When CoP (Pnma) is measured, the volume is 11.66 Å³/atom (diffraction).
Q: What does PET-OMAD-S (machine-learned potential) give for cobalt monophosphide (CoP) [Pnma]?
A: The V/N is 11.0 Å³ per atom.

Q: What does PBEsol give for WC-type osmium monoboride?
A: The V/N is 10.3 Å³ per atom.

Task: estimate the HSE06 result for In4Sn2SeS [I-4].
Answer: V/N 31.9 Å³ per atom

Task: estimate the HSE06 result for Pb2Sn2HgS5 [Cm].
Answer: V/N 26.0 Å³ per atom

Task: estimate the PBEsol result for NiAs-type magnesium selenide [P63/mmc].
Answer: V/N 20.2 Å³ per atom

Task: estimate the r2SCAN result for Zr3AuZn2 [P4/mmm].
Answer: V/N 18.9 Å³ per atom

Task: estimate the r2SCAN result for Sr3La3AlGa2Si3 [C2].
Answer: V/N 28.3 Å³ per atom

Task: estimate the HSEsol result for CaCd2PdPt [Cmcm].
Answer: V/N 21.0 Å³ per atom

Q: What does LDA give for Ag2GeSiS4 [Fmm2]?
A: The V/N is 20.2 Å³ per atom.

Q: What does PBEsol give for FeCo2Ir6 [P-31m] (remark: not the ground state)?
A: The V/N is 13.1 Å³ per atom.

Measurements on MgTe (P63mc) at ambient pressure find a volume of 33.00 Å³/atom (diffraction).
Q: What does PET-OMat-S (machine-learned potential) give for B1 magnesium telluride (P = 0.5 GPa)?
A: The V/N is 26.4 Å³ per atom.

Task: estimate the LAK result for rock-salt LaO [Fm-3m].
Answer: V/N 17.8 Å³ per atom

Task: estimate the LDA result for SnGeSi4 [P3m1] (P = 2 GPa).
Answer: V/N 21.7 Å³ per atom

Task: estimate the r2SCAN result for GaAl2P3 [P3m1] (uniaxial strain ∥ [0001]: -2.4%).
Answer: V/N 20.1 Å³ per atom

Task: estimate the r2SCAN result for Cd2SnGeN4 [I-4].
Answer: V/N 14.3 Å³ per atom

Task: estimate the PBEsol result for Na3Li3TePo2 [Imm2].
Answer: V/N 28.9 Å³ per atom

Task: estimate the r2SCAN+rVV10 result for Bi2CrInO6 [R3].
Answer: V/N 13.0 Å³ per atom

Q: What does PET-MAD-S 1.6 (machine-learned potential) give for Ac2AsH2Br [P-3m1]?
A: The V/N is 22.9 Å³ per atom.

Task: estimate the PET-OMAD-S (machine-learned potential) result for Sc2GaN3 [P-3m1].
Answer: V/N 10.6 Å³ per atom

Q: What does PET-MAD-S 1.6 (machine-learned potential) give for ScAuAg [P4/mmm]?
A: The V/N is 18.5 Å³ per atom.

Task: estimate the HSE06 result for Sr3BiBr3 [Pm-3m].
Answer: V/N 39.0 Å³ per atom

Task: estimate the MACE-MPA-0 (machine-learned potential) result for HgYOSe [C2] (remark: doubtful).
Answer: V/N 23.1 Å³ per atom

Task: estimate the PET-OMat-S (machine-learned potential) result for K2RuO2F [P-3m1].
Answer: V/N 14.6 Å³ per atom

Task: estimate the vdW-DF2 result for Ir5Pt [Cmmm] (+2% biaxial strain in the (001) plane).
Answer: V/N 16.4 Å³ per atom